Simulation summary

Li2TlPO4 [I-42m] / GAM (remark: doubtful) / hole mass (harmonic mean over directions) 0.938 m_e
rhombohedral MgCaTe2 [#166], -3.6% biaxial strain in the (0001) plane, other dimensions held / r2SCAN / mean distance to the nearest neighbour 2.970 Å / shortest distance from Te to its first shell of neighbours 2.927 Å / longest distance from Te to its first shell of neighbours 3.100 Å
PbSi2CGe2 [Imm2] / PBEsol / density of states within about 0.2 eV of the Fermi level 0.351 states/eV per atom
Li2BaP2 [I4/mmm] / vdW-DF-C09 / energy of formation -0.9 eV/atom
orthorhombic SO2 [#41], at 3 GPa / PBE0-1/3 / calculated band gap 5.5 eV
A15 SnV3, +0.5% biaxial strain in the (001) plane / PBEsol (remark: without LO-TO splitting) / top optical phonon 267 cm-1
monoclinic TaFeSe3 [#11] / MS-B86bl (remark: not the ground state) / density of states within about 0.4 eV of the Fermi level 0.404 states/eV per atom / spin polarisation near the Fermi level -41.13 % / largest spin moment on one atom 2.717 μB
orthorhombic Ge2N2O [#36], +3% uniaxial strain along [010], other dimensions held / PBEsol / energy relative to the unstrained cell 5.922 meV/atom / uniaxial stress, positive in tension 4.639 GPa
trigonal Zn4Be2S5Se [#156] / MACE-MPA-0 (machine-learned potential) / elastic constant C44 29.73 GPa / Poisson's ratio (Hill average) 0.293 / longitudinal speed of sound in a polycrystal 5.625 km/s / transverse speed of sound in a polycrystal 3.044 km/s / elastic Debye temperature 379.9 K
monoclinic TlMoOCl4 [#5] / PBEsol+DMFT / calculated band gap 0.6 eV
hexagonal GaP, at 1.5 GPa / HSE06 / calculated smallest direct gap 2.252 eV; vs observed: GaP (P63mc): band gap = 2.19 eV (nanostructure, film, 10 K, photoluminescence excitation)
rhombohedral LaNa2RbI6 [#146] / PBEsol / bulk modulus 12 GPa
GaAl3N3Sb [P3m1] / r2SCAN+rVV10 / lattice constant a 3.098 Å / lattice constant c 13.91 Å / density 4.518 g/cm³ / mean distance to the nearest neighbour 2.007 Å
rhombohedral Sn3Ni2Cu4Sb3 [#155] / r2SCAN+SOC / density of states within about 0.4 eV of the Fermi level 0.385 states/eV per atom
tetragonal RuBaAs [#129], on the lattice of BaRuP / r2SCAN+D3(BJ) / density of states within about 0.2 eV of the Fermi level 0.650 states/eV per atom
orthorhombic Pd2CaSrO6 [#38] / r2SCAN / calculated band gap 1.0 eV